Computed values

compound & space group & system & expt. & method & remark & result \\
\hline
monoclinic MoTaW$_{2}$ & P2/m & - & - & GGA-PBEsol & - & mean Mo-site bond distance (CN = 8) 2.744 Å \\
orthorhombic MgCO$_{3}$ (magnesium carbonate) & Pnma & - & MgCO3 (magnesite, R-3c): density = 3 g/cm³ (288 to 293 K) & GGA-PBE & - & crystal density 2.820 g cm⁻³; mean nearest-neighbour distance 1.457 Å; length of lattice vector a 5.928 Å; unit-cell edge length b 7.644 Å; c 4.383 Å; mean Mg-site bond distance (CN = 6) 2.130 Å \\
hexagonal Ni$_{5}$Y & P6/mmm & under biaxial strain of +3% in the (0001) plane, other dimensions fixed & - & GGA-PBE & - & net magnetic moment μ 0.26 μB/atom \\
orthorhombic C$_{2}$GeSn$_{2}$ & Imm2 & - & - & DFT-LDA & - & ΔH$_{f}$ 0.79 eV per atom \\
cubic Cr$_{3}$N$_{4}$Ti & Pm$\bar{3}$m & - & - & GGA-PBEsol & not the ground state; without LO-TO splitting & ω$_{max}$(Γ) 545 cm⁻¹ \\
hexagonal BaGePt & P$\bar{6}$m2 & - & - & MACE-MPA-0 (machine-learned potential) & - & ΔH$_{f}$ -0.78 eV per atom \\
Sc2LuAlO6 & R3 & on the lattice of Ga2LuAlO6 & - & GGA-PBE & - & hole effective mass (harmonic mean over directions) 1.956 m_0 \\
NaBiS2 & I41/amd & +1% biaxial strain in the (001) plane & NaBiS2 (alloy, Fm-3m): band gap = 1.4 eV (nanostructure, optical absorption) & HSE06@PBE & - & calculated lowest direct band-gap energy E$_{dir}$ 1.337 eV \\
orthorhombic Al$_{3}$AsB$_{3}$N$_{5}$ & Amm2 & - & - & r2SCAN meta-GGA & - & ΔH$_{f}$ -0.40 eV per atom \\
monoclinic FeMnNi$_{4}$Pt$_{2}$ & C2/m & +0.75% [001] uniaxial strain & - & GGA-PBEsol & - & net magnetic moment μ 1.21 μB/atom \\
Mo4SeTe7 & Pm & -1.5% biaxial strain in the (001) plane & - & rev-vdW-DF2 & doubtful & hole effective mass (harmonic mean over directions) 0.809 m_0; E(ε) − E(0) 5.780 meV per atom \\
trigonal As$_{2}$GaIn$_{2}$P & P3m1 & +2% [0001] uniaxial strain & - & SevenNet-l3i5 (machine-learned potential) & - & E(ε) − E(0) 2.812 meV per atom; σ$_{uniaxial}$ (tensile > 0) 1.699 GPa \\
tetradymite-type Sb$_{2}$SeTe$_{2}$ & R$\bar{3}$m & (0001) biaxial strain, ε = +2% & unstrained Sb2SeTe2 (rhombohedral tetradymite-type, R-3m): highest zone-centre phonon = 168 cm⁻¹ (300 K, polarised micro-Raman) & PBE+D3(BJ) & without LO-TO splitting & ω$_{max}$(Γ) 173 cm⁻¹ \\
ZnSiP2 & P3m1 & - & ZnSiP2 (I-42d): highest zone-centre phonon = 494 cm⁻¹ (optical phonon spectroscopy) & GGA-PBE & without LO-TO splitting & ω$_{max}$(Γ) 493 cm⁻¹ \\
TaNbAsP & Imm2 & - & - & LAK & doubtful: the k-mesh, or the interpolation on it, may be too coarse & DOS within ~0.2 eV of E$_{F}$ 0.143 states/eV per atom \\
orthorhombic SeTe$_{2}$Zn$_{3}$ & C222 & - & - & Stillinger-Weber (force field) & doubtful: it relaxed to a cell whose proportions differ from the given one's by over 8% & bulk modulus B$_{0}$ 85 GPa \\
hexagonal Hf$_{2}$N$_{4}$NbZr & P$\bar{6}$m2 & - & - & PET-MAD-S 1.6 (machine-learned potential) & - & ΔH$_{f}$ -1.80 eV per atom \\
ZrAgTeSe & R3m & at 6 GPa & - & PET-OMAD-S (machine-learned potential) & - & atomic volume 21.2 Å³ per atom \\
tetragonal AlGa$_{2}$Sb$_{3}$ & I$\bar{4}$m2 & - & - & GGA-PBEsol & - & bulk modulus B$_{0}$ 53 GPa \\
orthorhombic Hf$_{2}$MgO$_{5}$ & Cmcm & uniaxially strained by +2.25% along [001], zero transverse strain & - & GGA-PBE & - & average electron effective mass 0.47 m_0 \\
Ti4CN3 & C2/m & - & - & r2SCAN meta-GGA & - & minimum first-shell distance around C 2.112 Å; distance from C to its farthest first-shell neighbor 2.121 Å \\
cubic diamond (carbon) & - & - & density = 3.515 g/cm³ (diamond, 293 K), a = 3.567 Å (diamond, 298 K, natural specimen, X-ray diffraction) & GGA-PBEsol & - & crystal density 3.551 g cm⁻³; mean nearest-neighbour distance 1.539 Å; length of lattice vector a 3.555 Å; mean C-site bond distance (CN = 4) 1.539 Å \\
CuF$_{2}$ (cupric fluoride) & - & 2D sheet, with the lattice vectors of AgF$_{2}$ & - & MS2 & - & net magnetic moment μ 0.33 μB/atom \\
Pd2ZnBi & Fm-3m & - & - & GGA-PBEsol & - & ΔH$_{f}$ -0.25 eV per atom \\
rhombohedral ordered AlP$_{0.5}$Sb$_{0.5}$ & R3m & (10$\bar{1}$0) biaxial strain, ε = -0.5% & - & GGA-PBEsol & - & atomic volume 24.5 Å³ per atom \\
beta-titanium & - & - & - & GGA-PBE & - & DOS within ~0.2 eV of E$_{F}$ 2.322 states/eV per atom; avg. Fermi velocity v$_{F}$ 2.970 10⁵ m/s \\
monoclinic ordered Sn$_{0.25}$Ge$_{0.5}$Si$_{0.25}$O$_{2}$ & P2 & - & - & SevenNet-l3i5 (machine-learned potential) & - & ΔH$_{f}$ -1.79 eV per atom \\
CeAg2Ge2 & I4/mmm, No. 139 & - & saturation moment per atom = 0.32 μB (in a saturating field, along a, 2 K, SQUID magnetisation at 70 kOe along [100]) & GGA-PBEsol & - & net magnetic moment μ 0.15 μB/atom \\
tetragonal O$_{6}$RuSr$_{2}$Ti & P4/mmm & under biaxial strain of +2.4% in the (100) plane, other dimensions fixed & - & GGA-PBEsol & - & DOS within ~0.2 eV of E$_{F}$ 0.368 states/eV per atom; spin polarization near the Fermi level 17.78 %; maximum local spin moment 0.435 Bohr magnetons \\
rhombohedral BiLi$_{6}$Sb & R$\bar{3}$m & - & - & GGA-PBEsol & - & hole effective mass (harmonic mean over directions) 0.222 m_0; modulus of rigidity (Hill average) 25.68 GPa; Young's modulus E in the Hill approximation 60.81 GPa; elastic stiffness c11 82.70 GPa; elastic stiffness c12 12.97 GPa \\
ordered Sn$_{0.5}$Ge$_{0.5}$SSe & - & 2D sheet, uniaxial strain ε$_{xx}$ = +1%, x ∥ shortest lattice vector & - & GGA-PBEsol & - & electron affinity 5.63 eV \\
CsCl-type RhY & - & 2 GPa & RhY (Pm-3m) at ambient pressure: volume = 19.77 Å³/atom (diffraction) & SevenNet-l3i5 (machine-learned potential) & - & atomic volume 20.0 Å³ per atom \\